ordered Mg₀.₅Zn₀.₅O (P4/mmm), +1.5% uniaxial strain along [110]; r2SCAN+D3(BJ); calculated energy gap 2.2 eV [lab value: Mg0.5Zn0.5O (alloy, P63mc): band gap 4.5 eV (film)]
ordered AgI₀.₂₅Cl₀.₇₅ (Pm3̄m); HSE06; calculated energy gap 1.9 eV
Rb₃AlGa₂Bi₃H₃ (R3); LDA; calculated energy gap 0.0 eV
AgAuCuTaTe₄ (P222); HSE06; calculated energy gap 1.6 eV
WSTe (R3m), -1% biaxial strain in the (0001) plane; HISS; calculated energy gap 0.8 eV
Rb₂AuCuSe₂ (C2/m); DD-r2SCANH; calculated energy gap 3.1 eV
Ti₆InSn (P6̄m2); LDA; calculated energy gap 0.0 eV
MgSn₂Te₃ (P3̄m1); r2SCAN; calculated energy gap 0.0 eV